B3 ZnO, +2.4% uniaxial strain along [001]
functional: GW (G0W0@r2SCAN)
calculated band gap: 2.27 eV
observed: unstrained ZnO (zinc blende, F-43m): band gap 3.27 eV

Ga$_{3}$AlN$_{4}$ (R$\bar{3}$m), on the lattice of Sc3AlN4
functional: DFT-PBEsol
calculated band gap: 0.40 eV
observed: Al0.25Ga0.75N (alloy, amorphous): optical gap 4.1 eV (film, from transmission cutoff near 300 nm, UV-visible transmission)

SrTe$_{2}$ (I4/mcm), on the lattice of CaTe2
functional: DFT-PBEsol
remark: doubtful: the gap is so narrow that the bands may be crossed or inverted
calculated band gap: 0.04 eV

Ge$_{4}$Si$_{3}$C (Pm)
functional: HSE12
calculated band gap: 0.00 eV

MgCdZn2Te4 (Cm)
functional: DFT-HSE06
calculated band gap: 2.13 eV

SrIn2O4 (Pnma), -1.2% uniaxial strain along [001]
functional: DD-r2SCANH
calculated band gap: 4.51 eV
observed: unstrained SrIn2O4 (orthorhombic, Pnma): band gap 3.67 eV (powder, diffuse reflectance)

Nb$_{2}$C (Pnnm)
functional: DFT-r2SCAN
calculated band gap: 0.00 eV
observed: NbC0.5 (alloy, orthorhombic): band gap 0 eV (a metal, no gap)

Cu$_{3}$Ir$_{4}$Ga$_{2}$ (P$\bar{3}$m1)
functional: DFT-HSE06
calculated band gap: 0.00 eV

Ta2O5 (Pmmn), +1% uniaxial strain along [001]
functional: DSH
calculated band gap: 5.10 eV
observed: unstrained Ta2O5 (phase not stated): band gap 4.0 eV (approximate)

WO$_{2}$ (Fm$\bar{3}$m), at 15 GPa
functional: DFT (LDA)
calculated band gap: 0.00 eV

MoCu$_{3}$ (Pmmn)
functional: DFT-HSE06
calculated band gap: 0.00 eV

Au$_{2}$Al (P$\bar{6}$2m)
functional: HISS
calculated band gap: 0.00 eV
observed: Au2Al (phase not stated): band gap 0 eV (metallic, no gap)

TiAl3-type Pd3In (I4/mmm)
functional: PBEsol+DMFT
calculated band gap: 0.00 eV

MgHgS$_{2}$ (P3m1), +1.5% uniaxial strain along [1-100]
functional: r2SCAN+D3(BJ)
calculated band gap: 0.93 eV

MgO (P3m1), +3.6% shear strain between [1-100] and [11-20]
functional: PBEsol+D3
calculated band gap: 3.49 eV
observed: unstrained MgO (Fm-3m): band gap 8.0 eV (probably optical gap)

GaAl$_{3}$BAs$_{5}$ (R3m), on the lattice of InAl3BAs5
functional: DFT-PBEsol
remark: doubtful: the gap is so narrow that the bands may be crossed or inverted
calculated band gap: 0.14 eV

MgZnS$_{2}$ (P3m1), +1.2% biaxial strain in the (0001) plane
functional: DFT-HSE06
calculated band gap: 3.59 eV

Cd$_{6}$S$_{3}$Se$_{2}$Te (C2/m)
functional: DFT-HSE06
calculated band gap: 0.00 eV

Ca$_{5}$B$_{3}$O$_{9}$F (Cm), at 8 GPa
functional: DFT-HSE06
calculated band gap: 6.42 eV

Sc$_{3}$CoAl$_{3}$Ge$_{2}$ (P$\bar{6}$2m), +1.5% biaxial strain in the (10-10) plane
functional: SCAN+rVV10
calculated band gap: 0.00 eV

ScRuCo$_{2}$C (P4/mmm), -2% biaxial strain in the (001) plane
functional: optB88-vdW
calculated band gap: 0.00 eV

LiAgCl2 (P-4m2)
functional: DFT-HSE06
calculated band gap: 3.95 eV

HgZn$_{2}$CdSSe$_{3}$ (Cm), +0.75% biaxial strain in the (001) plane
functional: r2SCANh
calculated band gap: 1.32 eV

HgS (Pmmn)
functional: DFT-HSE06
calculated band gap: 0.68 eV
observed: HgS (phase not stated): band gap 2.0 eV (pigment vermilion)

Cs$_{2}$AcLaS$_{4}$ (P2/m)
functional: DFT-HSE06
calculated band gap: 3.46 eV

LaAlSe$_{2}$ (P2$_{1}$/m)
functional: DFT-HSE06
calculated band gap: 1.24 eV

MgCdSe$_{2}$ (I$\bar{4}$2d)
functional: r2SCAN50
calculated band gap: 4.90 eV

Ge2SSeTe2 (Pm)
functional: DFT-HSE06
remark: doubtful
calculated band gap: 0.47 eV

Zn$_{2}$SnSiN$_{4}$ (I$\bar{4}$), -1% biaxial strain in the (001) plane
functional: DFT-PBEsol
calculated band gap: 1.48 eV

Ru$_{2}$Al$_{3}$ (I4/mmm), +2% uniaxial strain along [100]
functional: DFT-HSE06
calculated band gap: 0.00 eV

SrAg$_{2}$Se$_{2}$ (P$\bar{3}$m1)
functional: DFT (LDA)
calculated band gap: 0.29 eV

In$_{2}$AgZn (P4mm)
functional: DFT-HSE06
calculated band gap: 0.00 eV